Simulation summary

1. SrZn₂ (Imma, orthorhombic), in the SrAl₂ lattice: DFT (PBEsol) intrinsic resistivity at 300 K 56.4 μΩ·cm
2. BaCaZnIn (F4̄3m, cubic): r2SCAN meta-GGA (remark: doubtful) intrinsic resistivity at 300 K 71.0 μΩ·cm
3. ordered W₁.₅Mo₁.₅Sn₀.₅Ge₀.₅ (R3, rhombohedral): DFT (PBEsol) intrinsic resistivity at 300 K 17.8 μΩ·cm
4. NbSiAs (P4/nmm, tetragonal): DFT (PBEsol) (remark: doubtful) intrinsic resistivity at 300 K 39.3 μΩ·cm [measured: resistivity 410 μΩ cm (300 K)]
5. La₂Ag₃Al (Cm, monoclinic): DFT (PBEsol) intrinsic resistivity at 300 K 72.1 μΩ·cm
6. Cu₂Pt (Cmcm, orthorhombic): r2SCAN meta-GGA intrinsic resistivity at 300 K 3.4 μΩ·cm
7. VMo₄ (R3̄m, rhombohedral): r2SCAN meta-GGA intrinsic resistivity at 300 K 5.5 μΩ·cm
8. LuAuGe (P63mc), +2% uniaxial strain along [1-100], other dimensions held: DFT (PBEsol) (remark: doubtful) intrinsic resistivity at 300 K 66.1 μΩ·cm [measured: unstrained LuAuGe (P63mc): resistivity 90 μΩ cm (polycrystal, 300 K)]
9. TiNbPtAl5 (Pmm2): r2SCAN meta-GGA intrinsic resistivity at 300 K 26.4 μΩ·cm
10. La₂Ni₃Ge (P6̄m2, hexagonal): DFT (PBEsol) intrinsic resistivity at 300 K 38.4 μΩ·cm
11. ZrNbV₄ (F4̄3m, cubic): DFT (PBEsol) (remark: doubtful) intrinsic resistivity at 300 K 96.1 μΩ·cm
12. Y2CdCu3 (P4mm): DFT (PBEsol) intrinsic resistivity at 300 K 19.8 μΩ·cm